Calculated properties

HSE06+D3(BJ) predicts that Bi_Se (site 6 of 6) in InSe3 (space group P1, no. 1) (with 2.78% bismuth) has a computed maximum gap around the Fermi energy of 0.896 eV, a computed HOMO-LUMO gap of 0.896 eV, a total spin magnetic moment of the cell of 1 μ_B and a maximum site-projected spin moment of 0.305 μ_B.

HSEsol gives ordered Cd0.5Zn1.5SnO4 (space group R-3m, no. 166) a computed maximum gap around the Fermi energy of 1.900 eV and a computed HOMO-LUMO gap of 1.900 eV.

DFT-PBEsol gives As_S in a sheet of ordered GaSe0.5S0.5 (1 out of 8) a computed maximum gap around the Fermi energy of 1.458 eV and a computed HOMO-LUMO gap of 0.191 eV.

DD-r²SCANH gives C_O (next to 2 V) in cubic HfV2O7 (space group Pa-3, no. 205) (1 out of 28) a computed maximum gap around the Fermi energy of 4.080 eV, a computed HOMO-LUMO gap of 4.080 eV and a total spin magnetic moment of the cell of 2 μ_B.

r²SCAN+D3(BJ) gives Ba2CdS3 (space group Pnma) a computed maximum gap around the Fermi energy of 2.614 eV and a computed HOMO-LUMO gap of 2.614 eV.

r²SCAN+rVV10 gives In2Ga2P3As (space group P1) a computed maximum gap around the Fermi energy of 0.811 eV and a computed HOMO-LUMO gap of 0.811 eV.

DFT-HSE06 gives In_Tl in Li2AgTlCl6 (space group R3, no. 146) (1 out of 4) (remark: doubtful) a computed maximum gap around the Fermi energy of 2.680 eV.

DFT-HSE06 gives Ta_Ti in MgTiIrGa (space group F-43m, no. 216) (1 out of 16) a computed maximum gap around the Fermi energy of 1.590 eV and a computed HOMO-LUMO gap of 0.000 eV.

DFT-PBEsol gives Li_Ge in Ge2N2O (space group Cm, no. 8) (1 out of 12) a computed maximum gap around the Fermi energy of 2.170 eV and a computed HOMO-LUMO gap of 0.000 eV.

DFT-r2SCAN gives ordered ZnSe0.5Te0.5 (space group Cm, no. 8) a computed maximum gap around the Fermi energy of 1.569 eV and a computed HOMO-LUMO gap of 1.569 eV. Experimentally, ZnSe0.5Te0.5 (alloy, F-43m) has a band gap of 2.12 eV.

PBE0-1/3 gives Mo_Ge in stannite Cu2CdGeSe4 (space group I-42m, no. 121) (1 out of 5) a computed maximum gap around the Fermi energy of 2.412 eV, a computed HOMO-LUMO gap of 2.412 eV, a total spin magnetic moment of the cell of 2 μ_B and a maximum site-projected spin moment of 1.775 μ_B. When undoped Cu2CdGeSe4 (tetragonal stannite, I-42m) is measured, the band gap is 1.2 eV (single crystal, 300 K, optical absorption).

DFT-HSE06 predicts that Tc_Li[0] in LiCa2TcH6 (space group Fm-3m, no. 225) (40-atom supercell) has a computed maximum gap around the Fermi energy of 2.195 eV and a computed HOMO-LUMO gap of 2.195 eV.

ωB97X predicts that Ga6P2AsSb3 (space group P1, no. 1) has a computed maximum gap around the Fermi energy of 4.971 eV and a computed HOMO-LUMO gap of 4.971 eV.

HLE16 predicts that Te_Se[0] (site 1 of 5) in ordered In0.125Ga0.875Te0.375Se0.625 (space group P3m1, no. 156) (48-atom supercell) has a computed maximum gap around the Fermi energy of 0.945 eV and a computed HOMO-LUMO gap of 0.945 eV.

DFT (LDA) predicts that v_Sr[0] (site 2 of 2) in Sr2TlInI6 (space group R3, no. 146) (30-atom supercell) has a computed maximum gap around the Fermi energy of 2.061 eV and a computed HOMO-LUMO gap of 0.237 eV.

DFT-HSE06 gives Ti_Cd in wurtzite CdS (space group P6_3mc, no. 186) (with 25% titanium) (remark: doubtful: a hybrid seldom loses a moment, so this one has probably kept a false state from its start) a computed maximum gap around the Fermi energy of 2.191 eV, a total spin magnetic moment of the cell of 0.000 μ_B and a maximum site-projected spin moment of 0.000 μ_B. Experiment gives undoped CdS (greenockite, P63mc) a band gap of 2.4 eV.

DFT-r2SCAN predicts that F_i[0] in AgF (space group P6_3/mmc, no. 194) (36-atom supercell) has a computed maximum gap around the Fermi energy of 0.435 eV and a computed HOMO-LUMO gap of 0.000 eV. As measured, undoped AgF (Fm-3m) has a band gap of 2.8 eV (4.8 K).

WC predicts that CdZn5S2Se4 (space group P1) has a computed maximum gap around the Fermi energy of 1.179 eV and a computed HOMO-LUMO gap of 1.179 eV.

DFT-HSE06 predicts that H substituting for O (site 3 of 4) in CaAl2O4 (space group P21/m) (6.25% H) has a computed maximum gap around the Fermi energy of 5.418 eV, a total spin magnetic moment of the cell of 1 μ_B and a maximum site-projected spin moment of 0.083 μ_B.

HISS gives Ge_Sn in Sn6SiO8 (space group F-43m, no. 216) (with 4.17% germanium) (remark: doubtful: the cells may differ in a second way, such as a distortion that only some of them made, so their differences needn't come from the stated change) a computed maximum gap around the Fermi energy of 2.380 eV and a computed HOMO-LUMO gap of 2.380 eV.

DFT-r2SCAN gives Al substituting for Zn in ZnTiNb2O8 (space group P2) (1 in 4) a computed maximum gap around the Fermi energy of 2.946 eV and a computed HOMO-LUMO gap of 0.000 eV.

DFT-HSE06 gives Ta_Pb in B1 PbSe (1 out of 16) (remark: doubtful: the moment doesn't fit the electron count, so bands are partly filled on this k-mesh) a computed maximum gap around the Fermi energy of 0.791 eV, a computed HOMO-LUMO gap of 0.000 eV, a total spin magnetic moment of the cell of 2 μ_B and a maximum site-projected spin moment of 1.371 μ_B. As measured, undoped PbSe (Fm-3m) has a band gap of 0.28 eV (300 K).

r²SCAN+rVV10 gives v_S[0] in Pb7S6Se (space group R-3, no. 148) (28-atom supercell) a computed maximum gap around the Fermi energy of 0.441 eV and a computed HOMO-LUMO gap of 0.441 eV.

HISS gives Ti3GeO8 (space group Cmmm, no. 65) a computed maximum gap around the Fermi energy of 3.907 eV and a computed HOMO-LUMO gap of 3.907 eV.